Calculated properties

When ordered CdPbS0.5Se1.5 [P3m1, no. 156] is calculated with LDA (remark: doubtful), the electron effective mass m* is 0.26 mₑ. We ran r²SCAN on magnesium metastannate (MgSnO3) [Cmcm, no. 63] and found that its ρ_calc is 5.865 g/cm^3, its average nearest-neighbour interatomic distance is 2.060 angstrom, its unit cell dimension a is 2.997 angstrom, its b is 9.777 angstrom, its lattice parameter c is 7.382 angstrom and its average of the 6 shortest interatomic distances from the Sn site is 2.071 angstrom. When platinum digermanide (PtGe2) [Pnnm, no. 58] is calculated with r²SCAN, the DOS near E_F (about ±0.2 eV) is 0.361 states/eV per atom. We ran TASK on ordered Mg0.5Zn0.5O [P3m1, no. 156] (-1% (0001) biaxial strain) and found that its calculated minimum vertical band gap is 3.080 eV. As measured, Mg0.5Zn0.5O (alloy, P63mc) has a band gap of 4.5 eV (film).